DFT results

In the lab, ZnO (P63mc) shows a shear modulus of 44.2 GPa and a Young's modulus of 127 GPa (ceramic, 298 K, extrapolated to zero porosity). We ran PBEsol+U on ZnO [F-43m] and found that its Voigt–Reuss–Hill shear modulus is 51.70 GPa, its E_Hill is 139.3 GPa, its elastic constant C11 is 184.7 GPa, its elastic constant C12 is 135.6 GPa and its elastic constant C44 is 84.63 GPa.
When antiperovskite Sr3SnO is calculated with WC, the atomic volume is 26 Å^3/atom.
We ran PBEsol on Cu2CoMnO4 [I-4m2, no. 119] (biaxial ε∥ = -1%, (001) plane) and found that its atomic volume is 9 Å^3/atom.
We ran optB88-vdW on Hf2SSe3 [P3m1, no. 156] (biaxial ε∥ = -1.5%, (0001) plane) and found that its energy difference ΔE with respect to the unstrained lattice is 5.229 meV/atom and its average of the two in-plane principal stresses (tension taken as positive) is -2.309 GPa.
When Ba2CuTe3 [P-6, no. 174] is calculated with r2SCAN, the formation energy from the elements is -1.0 eV/atom.
When Cs3CoF6 [Fm-3m, no. 225] is calculated with r²SCAN+rVV10 (remark: not the ground state), the highest spin moment of any atom is 3.101 μB.
When GeSb2Se2Te2 [I-4m2, no. 119] is calculated with PET-OMat-S (machine-learned potential) (remark: without LO-TO splitting), the highest phonon wavenumber at q = 0 (without LO–TO splitting) is 137 1/cm.
Measurements on unstrained WN (hexagonal, P-6m2) find a density of 15.94 g/cm³. We ran PBEsol on WN [P63/mmc] (-3% biaxial strain in the (0001) plane) and found that its a-axis length is 2.747 Å, its lattice constant c is 11.70 Å, its ρ_calc is 17.20 g/cm3, its ⟨dNN⟩ is 2.139 Å, its shortest center-to-vertex distance in the W coordination polyhedron is 2.122 Å and its maximum distance from W to its first-shell neighbors is 2.193 Å.
When potassium tetrafluoroargentate(II) [I4/mmm, no. 139] is calculated with PBE, the electronic DOS in a window of about ±0.2 eV centered on the Fermi energy is 0.375 states/eV per atom.
We ran PBEsol on a two-dimensional (2D) nanosheet of MoSeTe and found that its directionally averaged hole effective mass (harmonic mean) is 0.712 m₀.
We ran PBEsol on BaPbHf2O6 [P4/mmm, no. 123] (biaxial ε∥ = +2.25%, (110) plane) and found that its average of the two in-plane principal stresses (tension taken as positive) is 6.894 GPa.
We ran PBEsol on CsInCl4 [P42/nmc, no. 137] (biaxial ε∥ = -0.75%, (001) plane) and found that its lattice strain Δd/d0 of the (001) planes is 0.277 %.
We ran r2SCAN on magnesium germanium nitride [R3m, no. 160] (biaxial ε∥ = -0.8%, (0001) plane) and found that its energy difference ΔE with respect to the unstrained lattice is 1.892 meV/atom and its average of the two in-plane principal stresses (tension taken as positive) is -2.957 GPa.
We ran GFN1-xTB (tight binding) on Si7C6Ge [Cm] (at 4 GPa) and found that its electronic DOS in a window of about ±0.4 eV centered on the Fermi energy is 0.127 states/eV per atom.
When TiNiAl2 [I4/mmm, no. 139] ([001] axis strained uniaxially by +4.5%) is calculated with MEAM (force field) (remark: doubtful: it relaxed to a cell whose proportions differ from the given one's by over 8%), the energy difference ΔE with respect to the unstrained lattice is 3.043 meV/atom and the uniaxial normal stress (compression negative) is 1.116 GPa.
When ScYN2 [C2/m] is calculated with PET-OMAD-S (machine-learned potential), the K0 is 170 GPa.
We ran HSE06@PBE on a two-dimensional (2D) nanosheet of BiSb5Se9 (+2.4% in-plane uniaxial strain perpendicular to the shortest lattice vector, other dimensions fixed) and found that its calculated band gap Eg is 0.9 eV.
We ran MACE-MPA-0 (machine-learned potential) on CoNiCu [P3m1, no. 156] and found that its K0 is 172 GPa.
We ran PBE+D3(BJ) on AlBNSb [P-6m2] (on the lattice of AlBNAs) and found that its ⟨dNN⟩ is 1.881 Å and its mean Sb-site bond distance (CN = 3) is 1.881 Å.
When a two-dimensional (2D) nanosheet of In5GaSe6 is calculated with HSE06@PBE (remark: doubtful), the EA is 4.3 eV.
We ran PBE+rVV10L on Sr2HfPbO6 [Fm-3m, no. 225] and found that its calculated band gap Eg is 2.6 eV.
We ran SevenNet-0 (machine-learned potential) on Sr2HfTiO6 [Amm2, no. 38] and found that its K0 is 131 GPa.
We ran PBE on Fe8Ni15C6 [Fm-3m] and found that its net spin moment is 0.7 μB/atom.
In experiments on unstrained LaAlO3 (Pm-3m), the volume is 11.08 Å³/atom (diffraction). We ran PET-MAD-S 1.6 (machine-learned potential) on cubic lanthanum aluminate (biaxial ε∥ = +1.5%, (111) plane) and found that its atomic volume is 11 Å^3/atom.
We ran PBE on ScVGe4 [F222, no. 22] (biaxial ε∥ = +1%, (010) plane) and found that its maximum distance from V to its first-shell neighbors is 2.959 Å and its lattice strain Δd/d0 of the (010) planes is -0.324 %.
When NiAs-type chromium antimonide ([11-20] axis strained uniaxially by -1%) is calculated with PBE, the net spin moment is 1.4 μB/atom.
We ran PBEsol on CdZnSe2 [R3m, no. 160] (biaxial ε∥ = +3%, (0001) plane) (remark: without LO-TO splitting) and found that its highest phonon wavenumber at q = 0 (without LO–TO splitting) is 208 1/cm.
When Ge2Si [P3m1] (+1.5% biaxial strain in the (0001) plane) is calculated with GFN1-xTB (tight binding), the calculated smallest direct gap is 0.671 eV.
When SnHg3Se2Te2 [C2/m, no. 12] is calculated with PBE, the electronic DOS in a window of about ±0.2 eV centered on the Fermi energy is 0.254 states/eV per atom.
When GeSi5N8 [I-4] (at 8 GPa) is calculated with PBE0@PBE, the calculated smallest direct gap is 6.296 eV.
We ran PBE on CaCu3Zn2 [Cmmm, no. 65] (biaxial ε∥ = -1%, (010) plane) and found that its atomic volume is 16 Å^3/atom.
When Sc2InAlN4 [Pmmm] (at 15 GPa) is calculated with LDA, the atomic volume is 10 Å^3/atom.